DFT results

crystal	symmetry	case	theory	remark	result	experiment
IrCo3Al4	P4/mmm	-	r2SCAN	-	lattice parameter a 2.879 Å; lattice parameter c 11.44 Å; density 8.354 g/cc; average nearest-neighbor distance 2.474 Å	-
Ga1 Nb1 Ru2	No. 225	lattice fixed to that of VRu₂Ga	r2SCAN	-	N(E) within ~0.2 eV of EF 0.053 states/eV per atom	-
Cs2 Pt3 Se4	No. 69	-	BEEF-vdW	-	E_f -0.73 eV atom⁻¹	-
Ge1 In4 O14 Si3	No. 6	-	LDA	doubtful: it includes the strain energy of another functional's geometry	E_f -2.29 eV atom⁻¹	-
H6 Ir1 K2 Rb1	No. 225	-	r2SCAN	-	electron effective mass m* 0.48 mₑ	-
AlB2-type chromium diboride	-	+1.5% shear, axes [1-100] and [11-20]	MACE-MPA-0 (machine-learned potential)	-	strain-induced change in total energy 1.204 meV atom⁻¹; shearing stress 3.405 GPa	-
magnesium metasilicate	No. 72	+1.12% shear, axes [001] and [010]	HSE06	without LO-TO splitting	maximum zone-center phonon frequency (no LO-TO splitting) 1126 cm⁻¹	unstrained MgSiO3 (R-3): highest zone-centre phonon 802 cm⁻¹ (powder, 293 K, Raman spectroscopy)
As1 Ge1 Se1	No. 52	-	DD-r²SCANH	-	calculated electronic band gap 2.30 eV	-